PbZrO4 (space group P2/c) | r2SCAN | modulus of rigidity (G) 61 GPa | modulus of elasticity 161 GPa
perovskite SrBiO3 | G₀W₀@r2SCAN | bandgap calculated with G0W0 1.31 eV
Hf2GaC (space group P63/mmc), interstitial Cl (Cl(i)) | r2SCAN | change in total magnetization of the cell upon insertion of one Cl atom 0.00 μ_B
Sc3Pd2In3 (space group P-62m) | r2SCAN | modulus of rigidity (G) 42 GPa | modulus of elasticity 110 GPa
Ca(SeH)I (space group P63mc) | r2SCAN+rVV10 | atomic volume 29.1 Å³ per atom
Hf2NiSi2(010) surface (space group C2/m), slab: large | BEEF-vdW, on RPBE's structures | energy of adsorption Ead of carbon at the BEEF-vdW level 0.73 eV | energy of adsorption Ead of oxygen at the BEEF-vdW level -3.57 eV | difference in adsorption energies ΔE_ads(C) − ΔE_ads(O) at the BEEF-vdW level 4.30 eV
Ti2TaMo2 (space group R-3m), (11-20) surface | r2SCAN | r2SCAN molecular adsorption energy of H2O -0.81 eV
NiWO4 (space group P21/c) | r2SCAN+U+rVV10 | atomic volume 10.8 Å³ per atom; vs measured: NiWO4 (P2/c): volume 10.65 Å³/atom (diffraction)
CaYPd8B2 (space group P6/mmm) | r2SCAN | net magnetic moment μ 0.00 Bohr magnetons per atom
CaPt2Ge2(100) surface (space group P4/nmm) | r2SCAN | r2SCAN-calculated adsorption energy E_ads for CO -1.033 eV
ZrRu4Ga3 (space group R-3m) | r2SCAN | atomic volume 14.4 Å³ per atom
Hf2TiC2 (space group C2/m), (010) surface | RPBE | H adsorption energy (RPBE) -0.753 eV